- SrHgSiS4 in Ama2: an estimate of Ce³⁺'s light (r²SCAN+U ΔSCF and a learned potential's force constants) estimated Stokes shift of Ce³⁺ 0.15 eV, estimated width of each of Ce³⁺'s two emission bands at 300 K 147 meV
- X1-Gd2SiO5: an estimate of Ce³⁺'s light (PBEsol ΔSCF and a learned potential's force constants) estimated Stokes shift of Ce³⁺ 0.14 eV, estimated width of each of Ce³⁺'s two emission bands at 300 K 156 meV
- Ba4Zr3O10 in I4/mmm, #139: an estimate of Ce³⁺'s light (r²SCAN+U ΔSCF and a learned potential's force constants) estimated Stokes shift of Ce³⁺ 0.37 eV, estimated width of each of Ce³⁺'s two emission bands at 300 K 249 meV
- YSeCl in Pmmn, #59: an estimate of Ce³⁺'s light (PBEsol ΔSCF and a learned potential's force constants) estimated Stokes shift of Ce³⁺ 0.36 eV, estimated width of each of Ce³⁺'s two emission bands at 300 K 231 meV
- Ba5Si8O21 in C2/c: an estimate of Ce³⁺'s light (PBEsol ΔSCF and a learned potential's force constants) estimated Stokes shift of Ce³⁺ 0.17 eV, estimated width of each of Ce³⁺'s two emission bands at 300 K 166 meV
- Lu4Hf3O12 in P-1, #2: an estimate of Ce³⁺'s light (r²SCAN+U ΔSCF and a learned potential's force constants) estimated Stokes shift of Ce³⁺ 0.34 eV, estimated width of each of Ce³⁺'s two emission bands at 300 K 250 meV
- Cs2RbYCl6 in Fm-3m, #225: an estimate of Ce³⁺'s light (r²SCAN+U ΔSCF and a learned potential's force constants) estimated Stokes shift of Ce³⁺ 0.12 eV, estimated width of each of Ce³⁺'s two emission bands at 300 K 135 meV
- SrLaScO4 in Cmc2_1, #36: an estimate of Ce³⁺'s light (PBEsol ΔSCF and a learned potential's force constants) estimated Stokes shift of Ce³⁺ 0.78 eV, estimated width of each of Ce³⁺'s two emission bands at 300 K 351 meV